Calculated properties

Within HSE, AuGaTe2 (I-42d) is found to have an E_f of -0.3 eV/atom.

SnRh5 (Cmmm, orthorhombic) was studied in HSE12, where its DOS within ~0.2 eV of EF equals 0.582 states/eV per atom.

Within GGA-PBEsol, SrMg2PtIn (I4mm) is found to have a bulk resistivity at room temperature of 15 uOhm cm.

Ca4As2ClBr (P2/m) was studied in GGA-PBEsol, where its hole eff. mass (directional harmonic avg.) equals 0.558 mₑ, its isotropic shear modulus μ (Hill approximation) equals 20.78 GPa, its Young's modulus (Voigt–Reuss–Hill average) equals 52.07 GPa, its νH equals 0.253 and its longitudinal sound velocity vl (polycrystalline) equals 4.348 km s⁻¹.

Zn3CuO4 (Pm-3m) was studied in PBEsol+DMFT, where its theoretical VBM–CBM gap equals 2.8 eV.

Within HSE, Ag2ScY (Fm-3m, cubic) is found to have a theoretical VBM–CBM gap of 0.0 eV.

Within GGA-PBEsol, Ga5InP6 (R3, rhombohedral) is found to have a bulk elastic modulus of 81 GPa.

CuInSiS4 (I-4) was studied in MACE-MPA-0 (machine-learned potential), where its volume per atom equals 22 Å³/atom.

Within GGA-PBEsol, half-Heusler PdZrGe (F-43m, cubic) is found to have a theoretical smallest direct gap of 1.224 eV.

MoZrW2S8 (P3m1, trigonal) was studied in r2SCAN+rVV10, where its calculated density equals 5.887 g/cm^3, its ⟨dNN⟩ equals 2.446 Å, its cell length a equals 3.262 Å, its length of lattice vector c equals 24.84 Å and its average nearest-neighbor distance at the 6-coordinate Zr site equals 2.505 Å.

Measurements on unstrained SiS2 (Ibam) find a volume of 24.65 Å³/atom (diffraction). orthorhombic silicon disulfide (uniaxially strained by -3% along [100]) was studied in r2SCAN+D3(BJ), where its volume per atom equals 24 Å³/atom.

ZrLiNaSe3 (C2/m, monoclinic) (ε_biax = +0.8% in the (001) plane) was studied in PET-MAD-S 1.6 (machine-learned potential), where its E(ε) − E(0) equals 0.764 meV/atom and its direction-averaged in-plane stress σip (positive for tension) equals 0.676 GPa.

CuAu3 (Pm-3m, cubic) (ε_biax = +1% in the (110) plane) was studied in HSE (remark: without LO-TO splitting), where its ω_max(Γ) equals 156 cm-1.

Be2SbN3 (Cmc2_1, orthorhombic) was studied in PET-OMAD-S (machine-learned potential) (remark: without LO-TO splitting), where its ω_max(Γ) equals 756 cm-1.

GaSi2HS (P3m1, trigonal) was studied in rev-vdW-DF2 (remark: doubtful), where its hole eff. mass (directional harmonic avg.) equals 0.299 mₑ.

Within r2SCAN+D4, InAl3Ca2O8 (Pm, monoclinic) (remark: doubtful: it includes the strain energy of another functional's geometry) is found to have an excess enthalpy over a mechanical mixture of P21/m CaAl2O4 and P21/m CaIn2O4 of 51.65 meV/atom.